Crystal	Space group	Case	Functional	Mean atomic volume [Å³ per atom]	expt.
PtNiGeSi	Pmn2₁, #31	-	PET-OMat-S (machine-learned potential)	14.6	-
diamond-cubic Ge	Fd-3m	-	MS2	22.8	volume = 22.64 Å³/atom (298 K, diffraction)
Sn3Ge8Si3	Cm	+2.25% uniaxial strain along [001]	SevenNet-0 (machine-learned potential)	25.4	-
Ag₃In₂CoO₆	C2/m, #12	-	r²SCAN	13.4	-
W	-	+0.75% equibiaxial strain in (110)	PET-MAD-S 1.6 (machine-learned potential)	16.1	unstrained W (Im-3m): volume = 15.85 Å³/atom (298 K, diffraction)
hcp Cu	-	ε_[112̄0] = +3%, uniaxial	MACE-MPA-0 (machine-learned potential)	12.1	unstrained Cu (Fm-3m): volume = 11.79 Å³/atom (293 K, diffraction)
Ni₂MnHg	Fm3̄m, #225	-	GGA-PBEsol	13.3	-
In₃GaP₂As₂	Cm, #8	-2% equibiaxial strain in (001)	PET-MAD-S 1.6 (machine-learned potential)	25.1	-
Ta₄N	Pm3̄m, #221	-	GGA-PBE	15.8	-
BiGaSe₂Te	P3m1, #156	-	r2SCAN+D3(BJ)	27.0	-
CsNa3S2	C2/m	-	PBEsol+D3(BJ)	26.6	-
SnCdO2	P4mm	-	CHGNet 0.3.0+D3(BJ) (machine-learned potential)	15.8	-
Pt	-	-	r²SCAN	15.3	volume = 15.08 Å³/atom (diffraction)
In₂CdF₄	I4/mmm, #139	-	r2SCAN+rVV10	18.3	-
zinc-blende CdS	F-43m	-	RPBE	27.4	volume = 24.81 Å³/atom (diffraction)
CoAg	P6̄m2, #187	ε_[11̄00] = -2.4%, uniaxial	GGA-PBEsol	13.7	-
Ga₃AlO₆	Cm, #8	ε_[001] = +1.5%, uniaxial	GFN1-xTB (tight binding)	11.2	-
In₂Al₃As₅	C2, #5	-1.5% equibiaxial strain in (001)	GGA-PBEsol	24.4	-
RuNiSi2	P21	-0.8% uniaxial strain along [001]	GGA-PBEsol	11.9	-
VSnTe4	P3m1	spins alternating (0001) planes	PBE+D3(BJ)	27.7	-
Ti₃Hg	Pm3̄m, #221	-	r²SCAN	17.5	volume = 18.07 Å³/atom (diffraction)
SnGe₃Se₃Te	Pm, #6	ε_[010] = -0.75%, uniaxial	rev-vdW-DF2	25.7	-
4H-ZnS	-	-	rSCAN	19.5	volume = 19.81 Å³/atom (4-layer polytype, diffraction)
TaMoS₄	P6̄m2, #187	+2% equibiaxial strain in (0001)	PBE+D3(BJ)	18.7	-